Calculated properties

| Formula | Space group | Theory | Atomic volume [Å^3/atom] | measured |
|---|---|---|---|---|
| orthorhombic Cs3CuSi4 | Pmmn | DFT-HSE06 | 34.6 | - |
| tetragonal RbPrSe4 | I4/mcm | r2SCAN+rVV10 | 29.3 | - |
| monoclinic CeAlBO5 | C2/c | DFT-r2SCAN | 9.8 | - |
| Hf4WMoTe4 | Cmmm | r2SCAN+rVV10 | 23.2 | - |
| orthorhombic Mn8InSn3S16 | Pmmm | DFT-r2SCAN | 19.9 | - |
| tetragonal CaBi2O6 | P42/mnm | DFT-r2SCAN | 14.1 | - |
| (SOF3)(BF4) | R3m | r2SCAN+rVV10 | 12.4 | - |
| rhombohedral Fe3Co3Ni2 | R-3m | DFT-r2SCAN | 11.2 | - |
| tetragonal LiMgGa | P4/nmm | DFT-r2SCAN | 18.4 | - |
| tetragonal KBiTi2O6 | P4mm | DFT-r2SCAN | 12.7 | - |
| cubic TiW3C3 | Pm-3m | DFT-r2SCAN | 11.2 | - |
| monoclinic GaSe2 | P21/c | r2SCAN+rVV10 | 25.3 | - |
| monoclinic CuCdZnAlTe4 | Pc | DFT-r2SCAN | 29.4 | - |
| tetragonal MoTc6Ge | P4/mmm | DFT-r2SCAN | 14.5 | - |
| rhombohedral RaNiO3 | R-3m | DFT-r2SCAN | 13.4 | - |
| orthorhombic Be4Si3S10 | C222 | r2SCAN+rVV10 | 17.5 | - |
| B1 beryllium monoxide | - | DFT-HSE06 | 5.9 | BeO (P63mc): volume = 6.90 Å³/atom (diffraction) |
| Ga2Se5 | C2/m | r2SCAN+rVV10 | 24.9 | - |
| monoclinic Nb2Cr2C3 | C2/m | DFT-r2SCAN | 11.1 | - |
| hexagonal WRe2 | P63/mmc | optB86b-vdW | 15.3 | - |
| hexagonal trifluoramine (NF3) | P63 | r2SCAN+rVV10 | 14.3 | - |
| Na3PdH5 | P4/mbm | r2SCAN+rVV10 | 11.9 | - |
| Y3CO | Fddd | DFT-r2SCAN | 18.8 | - |
| AgGaTeS | Pna21 | DFT-r2SCAN | 25.7 | - |